{"compound": "ZrCo7Si8 (zirconium cobalt silicide)", "space_group": "Pmmm, no. 47", "method": "MACE-MPA-0 (machine-learned potential)", "remark": "doubtful: it relaxed to a cell whose proportions differ from the given one's by over 8%; without LO-TO splitting", "maximum zone-center phonon frequency (no LO-TO splitting) [cm⁻¹]": 458}
{"compound": "CsCl-type thallium(I) iodide", "method": "r2SCAN", "remark": "without LO-TO splitting", "maximum zone-center phonon frequency (no LO-TO splitting) [cm⁻¹]": 29, "measured": "zone-centre TO phonon = 53 cm⁻¹ (CsCl type, infrared absorption)"}
{"compound": "WC-type NbN", "space_group": "P-6m2", "system": "on the lattice of WN", "method": "PET-MAD-S 1.6 (machine-learned potential)", "remark": "without LO-TO splitting", "maximum zone-center phonon frequency (no LO-TO splitting) [cm⁻¹]": 576}
{"compound": "CaPbTi2O6 (calcium lead titanium oxide)", "space_group": "Pmm2, no. 25", "method": "SevenNet-l3i5 (machine-learned potential)", "remark": "without LO-TO splitting", "maximum zone-center phonon frequency (no LO-TO splitting) [cm⁻¹]": 754}
{"compound": "rock-salt yttrium antimonide", "system": "on the lattice of YBi", "method": "PBEsol", "remark": "without LO-TO splitting", "maximum zone-center phonon frequency (no LO-TO splitting) [cm⁻¹]": 150}
{"compound": "TiMo3N4", "space_group": "P2/m", "method": "MACE-MPA-0 (machine-learned potential)", "remark": "without LO-TO splitting", "maximum zone-center phonon frequency (no LO-TO splitting) [cm⁻¹]": 606}
{"compound": "WMoSeTe3", "space_group": "P3m1, no. 156", "system": "at 1 GPa", "method": "rev-vdW-DF2", "remark": "without LO-TO splitting", "maximum zone-center phonon frequency (no LO-TO splitting) [cm⁻¹]": 310}
{"compound": "Sc4InN5 (scandium indium nitride)", "space_group": "I4/mmm, no. 139", "method": "PET-MAD-S 1.6+D3(BJ) (machine-learned potential)", "remark": "without LO-TO splitting", "maximum zone-center phonon frequency (no LO-TO splitting) [cm⁻¹]": 643}
{"compound": "In2GaAs3 (indium gallium arsenide)", "space_group": "I-4m2, no. 119", "system": "-1.6% biaxial strain in the (001) plane", "method": "PET-OMat-S (machine-learned potential)", "remark": "without LO-TO splitting", "maximum zone-center phonon frequency (no LO-TO splitting) [cm⁻¹]": 236}
{"compound": "Sc6AlN7 (scandium aluminum nitride)", "space_group": "R-3m, no. 166", "method": "PET-OMAD-S+D3(BJ) (machine-learned potential)", "remark": "without LO-TO splitting", "maximum zone-center phonon frequency (no LO-TO splitting) [cm⁻¹]": 692}
{"compound": "VC (vanadium carbide)", "space_group": "P-6m2, no. 187", "system": "+2% biaxial strain in the (0001) plane, other dimensions held", "method": "PBEsol", "remark": "without LO-TO splitting", "maximum zone-center phonon frequency (no LO-TO splitting) [cm⁻¹]": 497}
{"compound": "Cd5SSe2Te2", "space_group": "R3m, no. 160", "method": "Stillinger-Weber (force field)", "remark": "without LO-TO splitting", "maximum zone-center phonon frequency (no LO-TO splitting) [cm⁻¹]": 345}
{"compound": "Li2Zn2GaSb (lithium zinc gallium antimonide)", "space_group": "Pm, no. 6", "method": "SevenNet-l3i5 (machine-learned potential)", "remark": "without LO-TO splitting", "maximum zone-center phonon frequency (no LO-TO splitting) [cm⁻¹]": 283}
{"compound": "TaNS", "space_group": "P2_1/c, no. 14", "method": "LDA", "remark": "without LO-TO splitting", "maximum zone-center phonon frequency (no LO-TO splitting) [cm⁻¹]": 751}
{"compound": "HNiS2", "space_group": "Cmcm", "method": "PET-OMat-S (machine-learned potential)", "remark": "without LO-TO splitting", "maximum zone-center phonon frequency (no LO-TO splitting) [cm⁻¹]": 1067}
{"compound": "KLaHf2O6 (potassium lanthanum hafnium oxide)", "space_group": "P4/mmm, no. 123", "system": "at 1.5 GPa", "method": "MACE-MPA-0+D3(BJ) (machine-learned potential)", "remark": "without LO-TO splitting", "maximum zone-center phonon frequency (no LO-TO splitting) [cm⁻¹]": 797}
{"compound": "GeSi3O8", "space_group": "Cmmm, no. 65", "system": "-1.5% biaxial strain in the (010) plane", "method": "PBE", "remark": "without LO-TO splitting", "maximum zone-center phonon frequency (no LO-TO splitting) [cm⁻¹]": 908}
{"compound": "B20 cobalt monosilicide", "system": "+1% uniaxial strain along [001]", "method": "PBE", "remark": "without LO-TO splitting", "maximum zone-center phonon frequency (no LO-TO splitting) [cm⁻¹]": 423, "measured": "unstrained CoSi (P213): highest zone-centre phonon = 420 cm⁻¹ (single crystal, infrared reflectivity)"}
{"compound": "BSb", "system": "sheet", "method": "PBEsol", "remark": "without LO-TO splitting", "maximum zone-center phonon frequency (no LO-TO splitting) [cm⁻¹]": 725}
{"compound": "Ta6WGe7", "space_group": "C2/m", "method": "MACE-MPA-0 (machine-learned potential)", "remark": "without LO-TO splitting", "maximum zone-center phonon frequency (no LO-TO splitting) [cm⁻¹]": 234}
{"compound": "alpha-cristobalite silica", "space_group": "P4_12_12, no. 92", "system": "at 1.5 GPa", "method": "PET-OMat-S (machine-learned potential)", "remark": "without LO-TO splitting", "maximum zone-center phonon frequency (no LO-TO splitting) [cm⁻¹]": 1157, "measured": "SiO2 (P41212) at ambient pressure: highest zone-centre phonon = 1196 cm⁻¹ (powder, infrared spectroscopy)"}
{"compound": "CSi9", "space_group": "Cm", "method": "PET-OMat-S (machine-learned potential)", "remark": "without LO-TO splitting", "maximum zone-center phonon frequency (no LO-TO splitting) [cm⁻¹]": 709}
{"compound": "Mg4TeSe3", "space_group": "P-43m", "method": "PET-OMat-S (machine-learned potential)", "remark": "without LO-TO splitting", "maximum zone-center phonon frequency (no LO-TO splitting) [cm⁻¹]": 300}
{"compound": "Hg2Cd2S3Se", "space_group": "P3m1", "method": "Stillinger-Weber (force field)", "remark": "without LO-TO splitting", "maximum zone-center phonon frequency (no LO-TO splitting) [cm⁻¹]": 370}
{"compound": "BaSe (barium selenide)", "space_group": "Fm-3m, no. 225", "system": "on the lattice of SrSe", "method": "PBE", "remark": "without LO-TO splitting", "maximum zone-center phonon frequency (no LO-TO splitting) [cm⁻¹]": 139, "measured": "unstrained BaSe (Fm-3m): highest zone-centre phonon = 100 cm⁻¹ (infrared reflection TO mode)"}
{"compound": "FeAu2Ni4", "space_group": "R-3m", "method": "EAM (force field)", "remark": "without LO-TO splitting", "maximum zone-center phonon frequency (no LO-TO splitting) [cm⁻¹]": 285}
{"compound": "wurtzite AlN", "space_group": "P63mc", "system": "+1.5% biaxial strain in the (0001) plane, other dimensions held", "method": "r2SCAN+D3(BJ)", "remark": "without LO-TO splitting", "maximum zone-center phonon frequency (no LO-TO splitting) [cm⁻¹]": 727, "measured": "AlN (F-43m): highest zone-centre phonon = 646 cm⁻¹ (film, infrared spectroscopic ellipsometry)"}
{"compound": "SrPbSn2O6 (strontium lead tin oxide)", "space_group": "I4mm, no. 107", "method": "MACE-MPA-0 (machine-learned potential)", "remark": "without LO-TO splitting", "maximum zone-center phonon frequency (no LO-TO splitting) [cm⁻¹]": 707}
{"compound": "PbZrO3 (PZO)", "space_group": "Amm2, no. 38", "system": "+3% biaxial strain in the (100) plane, other dimensions held", "method": "PET-MAD-S 1.6 (machine-learned potential)", "remark": "without LO-TO splitting", "maximum zone-center phonon frequency (no LO-TO splitting) [cm⁻¹]": 510}
{"compound": "WMoO6 (tungsten molybdenum oxide)", "space_group": "Amm2, no. 38", "system": "+2% biaxial strain in the (001) plane", "method": "r2SCAN", "remark": "without LO-TO splitting", "maximum zone-center phonon frequency (no LO-TO splitting) [cm⁻¹]": 927}
{"compound": "LiNa3O2", "space_group": "R-3m", "method": "PBEsol", "remark": "without LO-TO splitting", "maximum zone-center phonon frequency (no LO-TO splitting) [cm⁻¹]": 778}
{"compound": "Sr2HfPbO6 (strontium hafnium lead oxide)", "space_group": "P4/mmm, no. 123", "method": "MACE-MPA-0 (machine-learned potential)", "remark": "without LO-TO splitting", "maximum zone-center phonon frequency (no LO-TO splitting) [cm⁻¹]": 714}